First-principles data

CoCu5 in P4/mmm, +2.25% [001] uniaxial strain, lateral dimensions fixed / r2SCAN / mean nearest-neighbor separation 2.489 Å / min. Co–1NN distance 2.489 Å / longest Co bond length in the first coordination shell 2.579 Å
PdNi8 in I4/mmm / vdW-DF2 / mean density of states in a window of roughly ±0.2 eV centred on EF 1.796 states/eV per atom / DOS spin polarization near EF -80.97 % / largest atomic spin magnetic moment 0.664 μB
NbWSSe3 in P3m1, P = 4 GPa / r2SCAN+D3(BJ) / ΔV/V -6.538 %
W6IrNi in Pm-3 / rev-vdW-DF2 / mean atomic volume 15.1 Å3/atom
wurtzite ZnTe / HSE06 / calculated VBM–CBM gap 2.27 eV; vs measured: ZnTe (P63mc): band gap = 2.3 eV (nanostructure, micro-photoluminescence of single nanowires at room temperature)
Be2Ge2PBiAs2 in C2 / SCAN0 / mean atomic volume 20.4 Å3/atom
GaB2P3 in Imm2 / PBEsol / B0 133 GPa
LiAuH2 in R-3m / mBEEF / electron effective mass 0.11 m_e
TiRh2 in Cmmm, +0.5% biaxial strain in the (001) plane / PET-OMAD-S (machine-learned potential) / mean atomic volume 14.0 Å3/atom
zinc blende MgTe, +2% [110] uniaxial strain, lateral dimensions fixed / TASK / calculated VBM–CBM gap 4.33 eV; vs measured: unstrained MgTe (F-43m): band gap = 3.5 eV (quoted in the Experimental column of Table 1)
HfZr2Pd in P4/mmm / BLYP / mean density of states in a window of roughly ±0.2 eV centred on EF 0.962 states/eV per atom
ordered Sr2Sb0.5As0.5 in Cmcm / r2SCAN / enthalpy of formation -1.04 eV atom⁻¹
Mg2ZnCdPt2O8 in Imm2, [010] axis strained uniaxially by +0.5% / PBEsol / strain energy per atom 0.198 meV atom⁻¹ / stress along the uniaxial loading direction (positive for tension) 1.106 GPa
Mg2Zn2SeTe3 in P-4m2, cell parameters taken from Cd2Zn2SeTe3 / HSE06 / calculated Eg^dir 2.436 eV
ZnCrF6 in R-3 / LDA+U (remark: doubtful: it relaxed to a cell whose proportions differ from the given one's by over 8%) / minimum optical phonon frequency ω_min at the Γ point (imaginary modes negative) 150.2 cm⁻¹
alpha-Cs3Sb2Cl9 in P-3m1 / MS-PBEl / mean atomic volume 37.8 Å3/atom; vs measured: Cs3Sb2Cl9 (P321): volume = 33.68 Å³/atom (diffraction)
Mg2La2Pd in I4/mmm, -1.5% biaxial strain in the (001) plane / HSEsol / minimum optical phonon frequency ω_min at the Γ point (imaginary modes negative) 52.67 cm⁻¹
orthorhombic tridymite (SiO2) in C222_1, under biaxial strain of +1% in the (001) plane, other dimensions fixed / DD-RSH-CAM / calculated VBM–CBM gap 11.00 eV; vs measured: unstrained SiO2 (hexagonal, P3121): band gap = 8.9 eV (direct)
Mg2Cd3Se3Te2 in R3m / SevenNet-0 (machine-learned potential) / VRH shear modulus G 12.66 GPa / isotropic Young's modulus in the Voigt–Reuss–Hill (VRH) scheme 34.38 GPa / elastic stiffness coefficient c11 59.67 GPa / elastic stiffness coefficient c12 31.21 GPa / elastic stiffness coefficient c13 28.77 GPa / elastic stiffness coefficient c33 65.93 GPa
RuPt2Al4 in R-3m / PET-OMAD-S (machine-learned potential) / VRH shear modulus G 87.79 GPa / isotropic Young's modulus in the Voigt–Reuss–Hill (VRH) scheme 223.1 GPa / elastic stiffness coefficient c11 287.4 GPa / elastic stiffness coefficient c12 106.2 GPa / elastic stiffness coefficient c13 97.31 GPa / elastic stiffness coefficient c33 281.7 GPa
delafossite RhPdO2 / r2SCAN / electrical resistivity at 300 K 13.6 μΩ-cm; vs measured: resistivity = 10 μΩ cm (in the basal plane, 300 K, ion-beam-patterned bar)
LaZn5P in P4/mmm / r2SCAN+SOC / mean atomic volume 20.0 Å3/atom
MgGa in P-6m2 / HSE06 / mean density of states in a window of roughly ±0.2 eV centred on EF 0.323 states/eV per atom / ⟨vF⟩ 13.51 10⁵ m/s
MgZrCu4 in F-43m / PET-OMat-S (machine-learned potential) / VRH shear modulus G 48.74 GPa / isotropic Young's modulus in the Voigt–Reuss–Hill (VRH) scheme 127.0 GPa / elastic stiffness coefficient c11 154.8 GPa / elastic stiffness coefficient c12 83.30 GPa / elastic stiffness coefficient c44 59.98 GPa / Poisson's ratio (Voigt–Reuss–Hill average) 0.302